According to DFT (PBEsol), Mg₄PdBi (C2/c) has an enthalpy of formation of -0.34 eV atom⁻¹.

According to r²SCAN+rVV10, ordered MoS₀.₅Te₁.₅ (C2/m) has an enthalpy of formation of -0.47 eV atom⁻¹.

According to MACE-MPA-0 (machine-learned potential), Au₂SeSO₈ (P4̄) has an enthalpy of formation of -0.69 eV atom⁻¹.

At the hybrid DFT (HSE06) level, BeZn₂Hg₂Te₅ (P1) shows an enthalpy of formation of -0.44 eV atom⁻¹.

According to DFT (r2SCAN), ordered Sn₀.₂₅Ge₀.₇₅ (Imm2) has an enthalpy of formation of 0.08 eV atom⁻¹.

At the r²SCAN+SOC level, Cu₈In (I4/mmm) (remark: doubtful: it includes the strain energy of another functional's geometry) shows an enthalpy of formation of 0.02 eV atom⁻¹.

At the MS-B86bl level, AgAlSe2 (Pna21) (remark: doubtful: it includes the strain energy of another functional's geometry) shows an enthalpy of formation of -0.59 eV atom⁻¹.

At the SevenNet-0+D3(BJ) (machine-learned potential) level, Ca₄H₂F₂Br₃Cl (Fmm2) (remark: doubtful: it relaxed to a cell whose proportions differ from the given one's by over 8%) shows an enthalpy of formation of -2.38 eV atom⁻¹.

At the PET-OMAD-S (machine-learned potential) level, Mg₅ZrTa₃ (Imm2) shows an enthalpy of formation of 0.18 eV atom⁻¹.

According to DFT (r2SCAN), Ni₄CoAu₂In₃ (Pm) has an enthalpy of formation of 0.02 eV atom⁻¹.

At the hybrid DFT (HSE06) level, LaAgCuGe₂ (I4̄m2) (remark: doubtful: it includes the strain energy of another functional's geometry) shows an enthalpy of formation of -0.55 eV atom⁻¹.

According to PET-OMat-S (machine-learned potential), an ultrathin sheet of ordered GeS₁.₅Te₀.₅ has an enthalpy of formation of -0.12 eV atom⁻¹.

At the DFT (PBEsol) level, Ca₃Cu₄Ga₄ (I4̄3m) shows an enthalpy of formation of -0.33 eV atom⁻¹.

According to DFT (r2SCAN), ZrTi₂Pt₄Si₄ (Imm2) has an enthalpy of formation of -0.94 eV atom⁻¹.

At the hybrid DFT (HSE06) level, Pd₃In₂As (Cmc2₁) (remark: doubtful: it includes the strain energy of another functional's geometry) shows an enthalpy of formation of -0.61 eV atom⁻¹.

According to DFT (LDA), InAlSbAs (P3m1) (remark: doubtful: it includes the strain energy of another functional's geometry) has an enthalpy of formation of -0.18 eV atom⁻¹.

At the DFT (PBEsol) level, V₃SiC (Pnma) shows an enthalpy of formation of -0.67 eV atom⁻¹.

According to hybrid DFT (HSE06), CsRb₃Pd₂Se₄ (Cm) has an enthalpy of formation of -1.03 eV atom⁻¹.

According to DFT (PBEsol), LiScZrCoCu2Al3 (Pm) has an enthalpy of formation of -0.33 eV atom⁻¹.

At the SevenNet-0 (machine-learned potential) level, LuCuZnAs2 (P3m1) shows an enthalpy of formation of -0.64 eV atom⁻¹.

According to hybrid DFT (HSE06), VNbO₄ (Cmm2) (remark: doubtful: it includes the strain energy of another functional's geometry) has an enthalpy of formation of -2.69 eV atom⁻¹.

At the DFT (r2SCAN) level, Na3Ba3AsSb2 (P-62m) shows an enthalpy of formation of -1.06 eV atom⁻¹.

Experimentally, MgMoO4 (C2/m) has a formation enthalpy of -1400 kJ/mol (298 K, Kubaschewski's thermochemical tables). According to optB88-vdW, beta-magnesium molybdate (remark: doubtful: it includes the strain energy of another functional's geometry) has an enthalpy of formation of -2.60 eV atom⁻¹.

At the DFT (LDA) level, YSc₂Al (P4mm) (remark: doubtful: it includes the strain energy of another functional's geometry) shows an enthalpy of formation of -0.17 eV atom⁻¹.